Pb2ZrTiO6 (space group P4/mmm)
functional: mBJ
calculated smallest direct gap: 2.301 eV

Y2InN3 (space group P-3m1, no. 164), external pressure of 15 GPa
functional: HSE06+D3(BJ)-ATM
calculated smallest direct gap: 2.993 eV

ordered In0.25Al0.75P (space group Pm, no. 6), external pressure of 1.5 GPa
functional: GW (G0W0@PBEsol)
calculated smallest direct gap: 2.444 eV

3R-gallium selenide, +2% (0001) biaxial strain, out-of-plane dimension fixed
functional: HSE06@PBE
calculated smallest direct gap: 1.232 eV
expt.: unstrained GaSe (R3m): band gap 2.01 eV (295 K, photoluminescence peak)

γ-silicon nitride (space group Fd-3m, no. 227)
functional: HSEsol
calculated smallest direct gap: 4.706 eV
expt.: band gap 4.8 eV (c (cubic))

InAl3O6 (space group R3)
functional: DFT-LDA
calculated smallest direct gap: 3.732 eV

Zn3GaAlO6 (space group R3m, no. 160), uniaxial strain ∥ [0001]: +3%
functional: DFT (PBE)
calculated smallest direct gap: 1.325 eV

YSc2InN4 (space group Pmm2, no. 25)
functional: HSE06 hybrid DFT
calculated smallest direct gap: 1.820 eV

Li2NbAsO6 (space group R3, no. 146)
functional: GW (G0W0@PBE)
calculated smallest direct gap: 4.836 eV

Y2TiO5 (space group Cmcm, no. 63)
functional: DFT (PBE)
calculated smallest direct gap: 3.252 eV

SnSi2O6 (space group C222, no. 21), uniaxial strain ∥ [010]: +3%
functional: DFT (PBE)
calculated smallest direct gap: 3.285 eV

Ge2Si (space group I-4m2, no. 119)
functional: GW (G0W0@PBE)
calculated smallest direct gap: 0.974 eV

3C-silicon carbide (space group F-43m, no. 216), (001) plane strained biaxially by +0.5%
functional: HSE06@PBE
calculated smallest direct gap: 5.726 eV
expt.: unstrained SiC (cubic, F-43m): smallest direct gap 6.0 eV (300 K)

Ga3AlAs4 (space group Cm)
functional: GW (G0W0@PBE)
calculated smallest direct gap: 1.567 eV
expt.: Ga0.75Al0.25As (alloy, F-43m): band gap 1.81 eV (film, 300 K, direct, reflectivity)

Pb4Se3Te (space group Imm2)
functional: HSEsol
calculated smallest direct gap: 1.293 eV

ordered AlTe0.25Se0.5S0.25 (space group P3m1, no. 156)
functional: PBE+D3
calculated smallest direct gap: 1.367 eV